Computed values

Formula, Symmetry, System, Functional, Remark, Result, experiment
ordered W0.75Mo0.25S2, P-6m2, -3% biaxial strain in the (0001) plane, PBE+D3(BJ), -, theoretical energy band gap 0.9 eV, "W0.75Mo0.25S2 (alloy, P63/mmc): band gap = 2.27 eV (1 layer, 300 K, scanning tunnelling spectroscopy)"
ordered Ge0.75Si0.25O2, C2/m, +2% uniaxial strain along [001], rigid-ion Morse (force field), -, E_strained − E_unstrained 3.808 meV per atom; tension-positive uniaxial stress 6.621 GPa, -
Fe3CoB2, Fmm2, +2.4% uniaxial strain along [010], PBE, -, magnetic moment 1.1 Bohr magnetons per atom, -
InBSb2, P-4m2, +1% biaxial strain in the (001) plane, PET-OMAD-S (machine-learned potential), -, E_strained − E_unstrained 1.441 meV per atom; average in-plane stress (σ_xx + σ_yy)/2 (tensile > 0) 0.893 GPa, -
VO2(R), -, -, CHGNet 0.3.0 (machine-learned potential), doubtful: it relaxed to a cell whose proportions differ from the given one's by over 8%, cell volume per atom 10 Å3/atom, volume = 9.77 Å³/atom (diffraction)
Se, P3121, +1.5% uniaxial strain along [0001], LDA, -, E_strained − E_unstrained 1.208 meV per atom; tension-positive uniaxial stress 1.107 GPa, -
Cs2NaYF6, Fm-3m, -, LDA, -, a 8.783 Å; ρ 4.819 g/cm3; avg. NN distance r_NN 2.346 Å, a = 9.057 Å (powder X-ray diffraction)
KSrI3, P4/mbm, -, PET-MAD-S 1.6 (machine-learned potential), -, E_form -2.0 eV/atom, -
TaNb2Ru9, Cmmm, -, r²SCAN, -, first-shell Nb bond distance (max.) 2.742 Å, -
CuRh2Se4, Fd-3m, -, PBEsol, -, "near-Fermi-level density of states (DOS, window half-width ≈ 0.4 eV) 0.440 states/eV per atom", -
Sc2BiAlO6, R3, -, MACE-MPA-0+D3(BJ) (machine-learned potential), -, Hill-averaged shear modulus G_H 75.45 GPa; Young's modulus (Voigt–Reuss–Hill average) 194.2 GPa; C11 290.9 GPa; C12 141.9 GPa; C13 88.49 GPa; C33 195.8 GPa, -
MnRuAs, P-62m, -, PBE, -, magnetic moment 1.3 Bohr magnetons per atom, net moment = 1.32 μB/atom (from the saturation magnetisation)